First-principles data

hexagonal boron nitride was studied in rev-vdW-DF2, where its effective mass of electrons equals 0.52 m_0.

Within PBE+D3(BJ), WMo3S4Se4 [P3m1] (+3.6% shear strain between [11-20] and [1-100]) (remark: doubtful: the gap is so narrow that the bands may be inverted) is found to have an effective mass of electrons of 0.63 m_0.

Within PBE+rVV10L, Y6ScInN8 [P2/m] (+1% biaxial strain in (001), no Poisson relaxation) is found to have an effective mass of electrons of 0.24 m_0.

Within PBE+D3(BJ), ZnSn3O4 [P4mm] is found to have an effective mass of electrons of 0.49 m_0.

CaMnC2O6 [R-3] was studied in AM05+U, where its effective mass of electrons equals 1.36 m_0.

BaSrZr2O6 [P4/mmm] (under +5.4% shear between [100] and [001]) was studied in r2SCAN+rVV10, where its effective mass of electrons equals 0.50 m_0.

Within DFT (LDA), NaCl-type silver monochloride is found to have an effective mass of electrons of 0.25 m_0. When it is measured, the electron mass is 0.302 m_e.

CdSiCS [P3m1] (-0.5% strain applied along the [0001] axis) was studied in DFT-PBE, where its effective mass of electrons equals 0.31 m_0.